compound; symmetry; system; functional; remark; result; experiment
K3VTe4; I-43m; -; HSE03; -; mean atomic volume 38.8 Å³ per atom; -
C14H14N4O6; P-1; -1.2% uniaxial strain along [010]; r²SCAN+D3(BJ); -; "strain-induced change in total energy 0.074 meV per atom; uniaxial stress (tension positive) -0.206 GPa"; -
BaSiO3; R-3m; +0.75% biaxial strain in the (0001) plane; HSE03; -; calculated VBM–CBM gap 4.90 eV; -
MgCl2 (magnesium chloride); -; sheet, in-plane εxx = εyy = +0.5%; HSE12s; -; E_vac − E_CBM 1.78 eV; -
CoBiS3; C2/m; -; LDA (VWN); doubtful: the gap is so narrow that the bands may be crossed or inverted; calculated VBM–CBM gap 0.06 eV; -
C3H7PO2; P-1; at 2 GPa; AK13; -; directionally averaged hole effective mass (harmonic mean) 3.572 mₑ; -
ordered Cd0.75Hg0.25Te; Pmm2; -; DFT-HSE06; -; "calculated direct band gap 1.061 eV; directionally averaged hole effective mass (harmonic mean) 0.174 mₑ"; Cd0.75Hg0.25Te (alloy, F-43m): optical gap 1.15 eV (film, electrodeposited as x = 0.72, annealed at 300 C with Hg loss, optical absorption)
NaBBr4; Cmcm; -; DFT-r2SCAN; -; calculated VBM–CBM gap 4.86 eV; -
MnGa2SbO8; Cmmm; external pressure of 20 GPa; DFT-r2SCAN; -; "unit-cell parameter a 6.155 Å; lattice parameter b 6.245 Å; cell length c 5.883 Å; density 6.523 g/cc; ⟨dNN⟩ 1.857 Å; d_min(O–first shell) 1.796 Å"; -
SrCu2O2; I41/amd; +1.5% biaxial strain in the (110) plane; DFT-HSE06; -; mean atomic volume 15.0 Å³ per atom; -
ordered ZnSe0.125Te0.875; Fmm2; -; DFT-HSE06; -; calculated VBM–CBM gap 2.16 eV; -
ordered TaAs0.5P0.5; Imm2; Imm2-type order, 33% pairs of dissimilar atoms; DFT (LDA); -; calculated VBM–CBM gap 0.00 eV; -
NiPt5Zn4; P4/mmm; -; rVV10; -; "stiffness matrix element C13 151.5 GPa; stiffness matrix element C33 199.4 GPa; stiffness matrix element C44 74.34 GPa; largest atomic spin magnetic moment 0.777 μB; magnetocrystalline anisotropy energy E_MCA (positive favors an easy axis) -0.083 meV per atom; E_MCA/V (easy axis positive) -0.901 MJ/m³"; -
Cu2CdGeSe4 (copper cadmium germanium selenide); C2; -; BEEF-vdW; doubtful: it includes the strain energy of another functional's geometry; energy per atom referenced to the I-42m atomic arrangement 10.70 meV per atom; -
SiP2O7; P63/m; +2% biaxial strain in the (0001) plane; DFT-PBEsol; -; "strain-induced change in total energy 3.353 meV per atom; mean in-plane stress (negative in compression) 2.745 GPa"; -
C18H10Cl2As2O4; P21/c; -; r²SCAN+D3(BJ); -; mean first-shell distance ⟨R⟩ for the As site 1.897 Å; -
Pd3In; Pm-3m; under biaxial strain of +1.2% in the (110) plane; rSCAN; -; mean atomic volume 16.2 Å³ per atom; -
YO2; P42/mnm; -; DFT-PBEsol; -; E_f -2.59 eV atom⁻¹; -
Sc3Se2S; Immm; -; PET-MAD-S 1.6 (machine-learned potential); -; mean atomic volume 19.4 Å³ per atom; -
famatinite-type In0.75Ga0.25As; -; -; r²SCAN0; -; calculated direct band gap 1.333 eV; In0.75Ga0.25As (alloy, F-43m): band gap 0.57 eV (13 K, photoluminescence)
CaPd2GeSi; P4/nmm; -; MS1; -; E_f -0.75 eV atom⁻¹; -
ErNiAs; F-43m; -; DFT-HSE06; -; largest atomic spin magnetic moment 3.009 μB; -
CdI2-type hafnium disulfide; -; +2% axial strain in the [0001] direction; HSE06+D3; -; "calculated direct band gap 2.867 eV; directionally averaged hole effective mass (harmonic mean) 0.364 mₑ; strain-induced change in total energy 0.338 meV per atom; uniaxial stress (tension positive) 0.400 GPa"; -
Ti3MoC4; R-3m; -; DFT-r2SCAN; -; incompressibility 286 GPa; -